First-principles data

SevenNet-l3i5 (machine-learned potential) gives ordered Ba<sub>0.5</sub>Ca<sub>0.5</sub>RuO<sub>3</sub> (P4/mmm) (pressurized to 10 GPa) a volume of 11.8 A^3/atom. PBEsol predicts that lacunar spinel Mo<sub>4</sub>GaSe<sub>8</sub> has a total magnetic moment per atom of 0.06 μB/atom. PBEsol predicts that Mg2C (Fm-3m) has a volume of 13.3 A^3/atom. PBE gives Cu<sub>3</sub>VO<sub>4</sub> (copper(I) vanadate) (I-42m) (pressurized to 6 GPa) a dilatation ΔV/V of -4.448 %. PBE predicts that vacancy-ordered double perovskite potassium hexabromoplatinate (Fm-3m) (pressurized to 2 GPa) has an effective mass of electrons of 0.40 m_0. PBEsol predicts that RhIrO<sub>4</sub> (Cmmm) (uniaxial ε_[001] = +1.6%, ε<sub>⊥</sub> = 0) has a calculated bandgap of 0.00 eV. PBEsol predicts that Pb<sub>2</sub>NbSnO<sub>6</sub> (I4mm) has a DOS near E<sub>F</sub> (about ±0.2 eV) of 0.471 states/eV per atom. As measured, Ni3Fe (Pm-3m) has a volume of 11.14 Å³/atom (diffraction). PBEsol gives L12 Ni<sub>3</sub>Fe (Pm-3m) a volume of 10.6 A^3/atom. Tersoff (force field) gives ordered Ge<sub>0.75</sub>Si<sub>0.25</sub> (P-6m2) (+2% [0001] uniaxial strain) a ΔE vs. the undeformed cell of 4.246 meV/atom and a stress along the uniaxial loading direction (positive for tension) of 3.080 GPa. LDA predicts that Lu<sub>3</sub>CuS<sub>3</sub>Te<sub>2</sub> (P-62m) has a volume of 33.9 A^3/atom. rVV10 predicts that FeZnO<sub>2</sub> (P4mm) has a mass per unit volume of 5.768 g/cm3, a mean NN distance of 1.990 Å, a cell length a of 3.856 Å, a lattice parameter c of 2.967 Å and an average distance from the Fe site to its 4 nearest neighbors of 1.929 Å. HSE06@PBE gives Cs<sub>2</sub>AgYCl<sub>6</sub> (Fm-3m) (+4.5% [001] uniaxial strain) a calculated bandgap of 5.21 eV.